Calculated properties

Compound, Symmetry, Case, Functional, Shear modulus μ [GPa], Young's modulus of elasticity [GPa], measured
Ti2ZnIn, P4/mmm, -, DFT (r2SCAN), 66, 163, -
TaW4, I4/m, -, DFT (r2SCAN), 137, 355, "Ta0.2W0.8 (alloy, Im-3m): Young's modulus = 321 GPa (polycrystal, powder metallurgy, read from smoothed curve)"
Nb4GaC2, P63/mmc, -, DFT (r2SCAN), 116, 294, -
ScTe2, Pnma, -, r²SCAN+rVV10, 16, 42, -
ZrNbRh6, P63/mmc, -, DFT (r2SCAN), 129, 330, -
AgPb4O4Cl, P4/n, -, r²SCAN+rVV10, 15, 38, -
LaCu4Al6, P-6m2, -, DFT (r2SCAN), 66, 164, -
MgAs2O6, P-31m, spin-unpolarized, r²SCAN+U, 90.9, 227, -
Gd2VO4(AsO4), I-4m2, -, DFT (r2SCAN), 51, 136, -
RhGa15Bi8P8, C2, -, r²SCAN+rVV10, 35, 88, -
VRu4Si3, Im-3m, -, DFT (r2SCAN), 141, 364, -
InSnF3, Cm, -, r²SCAN+rVV10, 8, 19, -
MgZn3Te4, P-43m, -, DFT (r2SCAN), 21, 54, -
Ta2AlC MAX phase, P63/mmc, -, DFT (PBEsol), 131, 323, "shear modulus = 121 GPa (polycrystal, experiment), Young's modulus = 292 GPa (polycrystal, experiment)"
B2 ScAl, Pm-3m, -, DFT (r2SCAN), 47, 118, -
cubic perovskite BaBiO3, -, -, DFT (r2SCAN), 65, 165, -